Yb5Ge4 (Pnma): calculated and measured properties

Volume: calculated: DFT-r2SCAN 23.96 Å³/atom | experiment: 23.88 Å³/atom (diffraction)